Computed values

Compound, Space group, Case, Functional, Remark, B0 [GPa], measured
orthorhombic AlCoIrTi, Pmmm, -, MACE-MPA-0 (machine-learned potential), -, 214, -
tetragonal CdCu2Se4Ti, I-42m, -, r²SCAN, -, 65, -
cubic Cd3GaN, Pm-3m, -, PBEsol, -, 74, -
TaCoAl, Cmmm, -, MACE-MPA-0 (machine-learned potential), -, 174, -
trigonal Pb2S2SeZn, P3m1, -, PET-OMAD-S (machine-learned potential), -, 62, -
tetragonal InKSe2, P-4m2, -, SevenNet-l3i5 (machine-learned potential), doubtful: the cell is unstable against strain in DFT, 23, -
hexagonal BaBiLi, P-62m, -, SevenNet-0 (machine-learned potential), -, 25, -
rhombohedral C2MoV, R-3m, -, PET-OMat-S (machine-learned potential), -, 288, -
orthorhombic As2I2NbSb, Imm2, -, PET-OMAD-S (machine-learned potential), -, 16, -
face-centered cubic Pt, -, -, PBEsol, -, 285, bulk modulus 276 GPa (fcc)
wurtzite AsGa, -, -, PBEsol, -, 69, "AsGa (F-43m): bulk modulus 75.3 GPa (298 K, adiabatic)"
B2 W0.5Mo0.5, Pm-3m, input structure in space group P4/mmm, PET-OMat-S (machine-learned potential), -, 273, -
Al4AsSb3, Amm2, -, PBEsol, -, 57, -
tetragonal InPPt6, P4/mmm, -, PET-MAD-S 1.6 (machine-learned potential), -, 192, -
trigonal AlCo8TiW2, P3m1, -, SevenNet-l3i5 (machine-learned potential), -, 211, -
ThAu, Cmcm, -, MACE-MPA-0 (machine-learned potential), -, 87, -
monoclinic AlInN6Sc4, C2/m, -, PET-OMAD-S (machine-learned potential), -, 207, -
cubic Cl3PSr3, Pm-3m, -, PBEsol, -, 37, -
zinc-blende CdS, -, -, PBE+D3(BJ), -, 59, "CdS (hexagonal, P63mc): bulk modulus 59 GPa (polycrystal, 293 K)"
Ta3Nb3Sb2, Pmm2, -, PET-OMat-S (machine-learned potential), -, 167, -
B1 NSc, -, cell parameters taken from HfN, PBEsol, -, 192, "NSc (Fm-3m): bulk modulus 221 GPa (powder, synchrotron XRD in a diamond anvil cell to 53.9 GPa)"
tetragonal CPZr2, P4/mmm, -, MACE-MPA-0 (machine-learned potential), -, 154, -
FePd, P63/mmc, -, PBE, -, 167, -
monoclinic As2Ga3InN2, Pm, -, SevenNet-l3i5 (machine-learned potential), -, 65, -
tetragonal ordered AlAs0.5Sb0.5, P-4m2, -, PBE, -, 57, -
orthorhombic AuIn8Pd, C222, -, PET-OMat-S (machine-learned potential), -, 45, -
cubic PbSe, Fm-3m, cell parameters taken from SnSe, LDA, -, 74, unstrained PbSe (Fm-3m): bulk modulus 50 GPa
tetragonal NaPb3, P4/mmm, -, PBEsol, -, 38, -
Bi2O2Te, I4/mmm, -, PET-MAD-S 1.6 (machine-learned potential), -, 72, -
tetragonal CCoMgNi2, P4/mmm, -, SevenNet-0 (machine-learned potential), -, 140, -
rhombohedral AlGaInScSe6, R3, -, SevenNet-0 (machine-learned potential), -, 67, -
tetragonal ordered Cd0.5Zn0.5S, I-42d, -, MACE-MPA-0 (machine-learned potential), -, 59, -